First-principles data

With r²SCAN, we obtain for RuRhZnGe [F-43m] a plasma frequency of 6.16 eV, a rms Fermi velocity of 8.27 ×10⁵ m/s and a resistivity times mean free path of 11.0 ×10⁻¹⁶ Ω m².
With r²SCAN, we obtain for B2 Mn5 Ti3 [P4/mbm, No. 127] a site moments (B) of -0.18 μB.
With r2SCAN+rVV10, we obtain for C12H16N3O2 [C2/c, No. 15] a mean Bader basin volume (C) of 9.0 Å³, a mean Bader basin volume (H) of 6.3 Å³, a mean Bader basin volume (O) of 15.9 Å³ and a mean Bader basin volume (N) of 11.7 Å³.
With r²SCAN, we obtain for Sr2Pd6GaGe [C2/m] an electrons per atom (filled shells, Pd 4d) of 9.5, a band centre from the Fermi level (filled shells, Pd 4d) of -2.88 eV, an electrons per atom (filled shells, Ga 4s) of 1.3, a band centre from the Fermi level (filled shells, Ga 4s) of -6.85 eV, an electrons per atom (filled shells, Ga 4p) of 2.3 and a band centre from the Fermi level (filled shells, Ga 4p) of -2.73 eV.
With r²SCAN, we obtain for Ba2 In3 La1 [Cmmm, No. 65] a formation energy of -0.6 eV per atom.
With r2SCAN+U, we obtain for F4 Mn1 Na1 [P21/c, No. 14] an electrons per atom (filled shells, Mn 3d) of 4.7, a band centre from the valence band top (filled shells, Mn 3d) of -3.59 eV, an electrons per atom (filled shells, F 2p) of 5.7 and a band centre from the valence band top (filled shells, F 2p) of -3.62 eV.
With r2SCAN+rVV10, we obtain for CuTeSeCl [P21/c] an elastic constant (C11) of 65.7 GPa, an elastic constant (C12) of 23.6 GPa, an elastic constant (C13) of 16.5 GPa, an elastic constant (C22) of 26.4 GPa, an elastic constant (C23) of 13.8 GPa and an elastic constant (C33) of 30.5 GPa.
Calculations on LiSm2FeO6 [R-3] with HSE (remark: 4f moments left out) yield a sizes of the largest moments within atomic spheres (Fe) of 2.66 μB.
With r²SCAN, we obtain for Ba1 Ge1 Pd2 [Cmcm, No. 63] a formation energy of -0.7 eV per atom.
Calculations on Cr5 Se6 Te2 [C2/m, No. 12] with r²SCAN yield a volume of 22 Å³ per atom.
Calculations on C6H4N2O4 [P21/c, No. 14] with r2SCAN+rVV10 yield a volume of 10 Å³ per atom. When it is measured, the volume is 10.37 Å³/atom (90 K, diffraction).
Calculations on Fe2 P1 Pd1 [Cmcm, No. 63] with r²SCAN yield a mean Bader charge (Fe) of 0.50 e, a mean Bader charge (Pd) of -0.25 e and a mean Bader charge (P) of -0.74 e.
With r2SCAN+rVV10, we obtain for Cd2 Cs2 Mg1 Te4 [C2/m, No. 12] an energy above hull of 38 meV/atom, a cohesive energy of 2.74 eV/atom, a density of 5.25 g/cm³ and a formation energy with spin-orbit coupling of -0.947 eV/atom.
With r2SCAN+rVV10, we obtain for Ba2 Cd1 F2 Sb2 Zn1 [P-4m2, No. 115] a volume of 25 Å³ per atom.
Calculations on Al1 Au1 Pd4 [C2/m, No. 12] with r²SCAN yield an interband ε2 (0.5 eV) of 67, an interband ε2 (0.75 eV) of 40, an interband ε2 (1 eV) of 30, an interband ε2 (1.25 eV) of 26, an interband ε2 (1.5 eV) of 22 and an interband ε2 (2 eV) of 15.
Calculations on Np1 O5 Sr2 [C2/c, No. 15] with r²SCAN yield a volume of 16 Å³ per atom.